Task: estimate the BLYP result for hexagonal MnPtGa (P63/mmc).
Answer: lattice parameter along the a axis 4.398 Å and length of lattice vector c 5.741 Å
Experimentally, it has a = 4.331, c = 5.574 Å (300 K, neutron powder diffraction).

Q: What does SCAN give for Rh2TiSn (I4/mmm)?
A: The lattice parameter along the a axis is 4.096 Å and the length of lattice vector c is 7.318 Å.